When ordered GeTe0.5Se0.5 (Pm) is calculated with PET-OMAD-S (machine-learned potential), the volume is 25 Å^3/atom. We ran HSE on Ga2ScLa (Cmmm) and found that its volume is 23 Å^3/atom. We ran GGA-PBEsol on CuPd4 (Fmmm) and found that its volume is 14 Å^3/atom. When ordered CdS0.8Se0.2 (R3m) is calculated with HSE03, the volume is 26 Å^3/atom. We ran r²SCAN on Al4CuRu (R-3m) and found that its volume is 16 Å^3/atom. We ran MACE-MPA-0 (machine-learned potential) on TaRhP (P-62m) and found that its volume is 14 Å^3/atom. We ran r²SCAN+D3(BJ) on ThCdF6 (Fm-3m) and found that its volume is 22 Å^3/atom. We ran PET-OMat-S (machine-learned potential) on SnGeSiN4 (Imma) and found that its volume is 11 Å^3/atom. When Pd2MgCaO6 (Amm2) is calculated with r²SCAN, the volume is 11 Å^3/atom. When infinite-layer CuCaO2 (-0.8% biaxial strain in the (110) plane) is calculated with MS-PBEl, the volume is 12 Å^3/atom. When RhPt3Ca2 (R-3m) is calculated with optB86b-vdW, the volume is 18 Å^3/atom. When GeClBr (C2/m) (at 2 GPa) is calculated with r²SCAN+rVV10, the volume is 26 Å^3/atom. We ran HSE on ordered Cd0.25Hg0.75Te (Pmm2) and found that its volume is 35 Å^3/atom. We ran r²SCAN on TiO3 (R-3m) and found that its volume is 14 Å^3/atom. When VLiF6 (C2/m) is calculated with GGA-PBEsol, the volume is 13 Å^3/atom. When Sc4NSe3 (Cmmm) is calculated with TM, the volume is 18 Å^3/atom. We ran r²SCAN on AgZn3YBa (Cc) and found that its volume is 24 Å^3/atom. When scheelite WCaO4 (-0.75% biaxial strain in the (001) plane) is calculated with r²SCAN, the volume is 13 Å^3/atom. Measurements on unstrained WCaO4 (I41/a) find a volume of 13.04 Å³/atom (298 K, diffraction). When Ga2B3As3Sb2 (Imm2) is calculated with r²SCAN, the volume is 19 Å^3/atom. When Pt2NiCo6Ti3 (C2/m) is calculated with EAM (force field) (remark: doubtful: it relaxed to a cell whose proportions differ from the given one's by over 8%), the volume is 13 Å^3/atom. We ran GGA-PBEsol on L10 CuAu (P4/mmm) and found that its volume is 14 Å^3/atom. When it is measured, the volume is 14.39 Å³/atom (diffraction). When CoNiS2 (P-4m2) (+1.5% uniaxial strain along [100]) is calculated with rVV10, the volume is 17 Å^3/atom. We ran r²SCAN on KSiO2H (Cmcm) and found that its volume is 24 Å^3/atom. When chalcopyrite CuInS2 (I-42d) (at 3 GPa) is calculated with PET-MAD-S 1.6 (machine-learned potential), the volume is 20 Å^3/atom. As measured, CuInS2 (I-42d) at ambient pressure has a volume of 21.04 Å³/atom (diffraction). We ran MACE-MPA-0 (machine-learned potential) on CuHfSc2 (P4/mmm) (-0.5% uniaxial strain along [001]) and found that its volume is 20 Å^3/atom. When CrIrTe (Cmcm) is calculated with optB88-vdW, the volume is 21 Å^3/atom. When ZrAlN2 (I41/amd) is calculated with r²SCAN, the volume is 10 Å^3/atom. When Ag2ScSi2 (I4/mmm) is calculated with optPBE-vdW, the volume is 18 Å^3/atom. When Ti6Al3C2N (Cm) is calculated with MACE-MPA-0 (machine-learned potential), the volume is 14 Å^3/atom. We ran GGA-PBEsol on LiRbSO4 (F-43m) and found that its volume is 16 Å^3/atom. Experiment gives LiRbSO4 (P21/c) a volume of 15.01 Å³/atom (diffraction). When MoCaN2 (P63/mmc) is calculated with SevenNet-0 (machine-learned potential), the volume is 11 Å^3/atom. When SrZrCu2Zn2 (P-3m1) is calculated with GAM, the volume is 21 Å^3/atom.